At the DFT-PBE level, simple cubic Sb (initial space group: Pm-3m) (remark: doubtful) shows an average DOS within approximately ±0.4 eV of the Fermi level of 0.491 states/eV per atom. According to PBE0@PBE, CdZn$_{2}$O$_{3}$ [No. 186] has a calculated band-gap energy of 2.35 eV. According to DFT-PBE, CaCuP [No. 194] ((0001)-plane biaxial strain: +0.75%) has an average DOS within approximately ±0.2 eV of the Fermi level of 0.068 states/eV per atom. At the rigid-ion Morse (force field) level, Ba2TiSnO6 [Pmm2] (+1.6% uniaxial strain along [001]) (remark: doubtful) shows an elastic strain energy of 1.808 meV atom⁻¹ and a σ (uniaxial, tension positive) of 2.652 GPa. At the PBE+D3(BJ) level, Ti$_{2}$ZrS$_{5}$Se [No. 156] shows a crystallographic density D$_{x}$ of 3.998 g/cm³, an average nearest-neighbor distance of 2.475 Å, a lattice parameter a of 3.478 Å, a lattice constant c of 16.90 Å and a ⟨d$_{NN}$⟩ (Ti site, 6-fold coordination) of 2.463 Å. According to DFT-PBE, Cd2SeTe [R-3m] has an average DOS within approximately ±0.2 eV of the Fermi level of 0.311 states/eV per atom and a ⟨v$_{F}$⟩ of 4.515 10⁵ m/s. At the AM05 level, Au [Im-3m] shows an average DOS within approximately ±0.2 eV of the Fermi level of 0.276 states/eV per atom, a ⟨v$_{F}$⟩ of 14.32 10⁵ m/s, an elastic stiffness c11 of 173.3 GPa, an elastic stiffness c12 of 174.3 GPa and an elastic stiffness c44 of 90.47 GPa. At the DFT-PBE level, wurtzite MgTe shows a G$_{Hill}$ of 11.83 GPa, a Young's modulus E in the Hill approximation of 32.06 GPa, an elastic stiffness c11 of 52.16 GPa, an elastic stiffness c12 of 32.24 GPa and an elastic stiffness c13 of 25.65 GPa. According to HSE06@PBE, Ba$_{2}$NI [No. 166] has a calculated smallest direct gap of 2.024 eV. At the DFT-r2SCAN level, marcasite-type RuSb$_{2}$ ((001)-plane biaxial strain: +1%) (remark: without LO-TO splitting) shows a maximum zone-center phonon frequency (no LO-TO splitting) of 234 cm^-1. At the DFT-PBEsol level, CuSn$_{8}$Sb [No. 21] (remark: doubtful) shows an average DOS within approximately ±0.2 eV of the Fermi level of 0.556 states/eV per atom. According to DFT-PBEsol, a sheet of GaS has an electron affinity of 3.79 eV. At the PET-MAD-S 1.6 (machine-learned potential) level, cuprite-type Au$_{2}$O shows a compression modulus of 107 GPa. At the DFT-r2SCAN level, β-Co shows an average DOS within approximately ±0.2 eV of the Fermi level of 0.647 states/eV per atom, a ⟨v$_{F}$⟩ of 5.390 10⁵ m/s, a DOS spin polarization near E$_{F}$ of -60.84 % and a largest atomic spin magnetic moment of 1.874 Bohr magnetons. When Co (cubic close-packed (fcc), nanocrystalline, Fm-3m) is measured, the ordered moment is 1.8 μB (film, 21.6 nm, for Co, 300 K, SQUID magnetometry). At the rigid-ion Morse (force field) level, CaBaZr$_{2}$O$_{6}$ [No. 38] shows a volume of 14.2 Å³ per atom. At the PET-OMat-S (machine-learned potential) level, TaNbN2 [P3m1] shows a formation enthalpy of -0.75 eV/atom.